DFT results

Within LDA, WTaGe2Si2 (P4mm) is found to have a volume of 14.4 Å³ per atom.
WSiC<sub>2</sub> (P6<sub>3</sub>mc) was studied in GGA-PBEsol, where its volume equals 11.5 Å³ per atom.
LuAuGe (P6<sub>3</sub>mc) (biaxially strained by +3% in the (0001) plane) was studied in PET-OMAD-S (machine-learned potential), where its volume equals 20.3 Å³ per atom. In experiments on unstrained LuAuGe (P63mc), the volume is 19.68 Å³/atom (diffraction).
Li (Im-3m) was studied in LDA, where its volume equals 18.5 Å³ per atom. Experimentally, Li (Im-3m) has a volume of 21.05 Å³/atom (20 K, diffraction).
Ti<sub>2</sub>ZrC<sub>3</sub> (P-3m1) was studied in rev-vdW-DF2, where its volume equals 11.1 Å³ per atom.
alpha-boron suboxide was studied in PET-OMat-S+D3(BJ) (machine-learned potential), where its volume equals 7.3 Å³ per atom. As measured, it has a volume of 7.37 Å³/atom (diffraction).
Within GGA-PBEsol, RuTe2 (Pa-3) is found to have a volume of 21.6 Å³ per atom. In the lab, it shows a volume of 21.75 Å³/atom (diffraction).
Within r²SCAN, ordered Zr<sub>0.5</sub>Ti<sub>0.5</sub>N (R3m) is found to have a volume of 13.6 Å³ per atom.
body-centered tetragonal indium was studied in r²SCAN, where its volume equals 26.3 Å³ per atom. Measurements on it find a volume of 26.02 Å³/atom (diffraction).
Within GGA-PBEsol, Ti<sub>2</sub>RuC (P6<sub>3</sub>/mmc) is found to have a volume of 12.3 Å³ per atom.
Within LDA, TaTiC2 (P4/mmm) is found to have a volume of 10.3 Å³ per atom.
Within GGA-PBE, ZrNbC (R3m) is found to have a volume of 15.5 Å³ per atom.
hexagonal tungsten carbide (P-6m2) was studied in GGA-PBEsol, where its volume equals 10.3 Å³ per atom. In the lab, it shows a volume of 10.38 Å³/atom (300 K, diffraction).
Within rev-vdW-DF2, graphite (carbon) (P6<sub>3</sub>/mmc) (biaxially strained by -1.2% in the (0001) plane) is found to have a volume of 8.4 Å³ per atom. When unstrained C (P63/mmc) is measured, the volume is 8.82 Å³/atom (diffraction).
Within GFN1-xTB (tight binding), cubic BAs (F-43m) (+1.5% uniaxial strain along [111]) is found to have a volume of 13.2 Å³ per atom. In the lab, unstrained BAs (F-43m) shows a volume of 13.63 Å³/atom (diffraction).
PbSnTe<sub>2</sub> (R-3m) was studied in GGA-PBEsol, where its volume equals 32.3 Å³ per atom.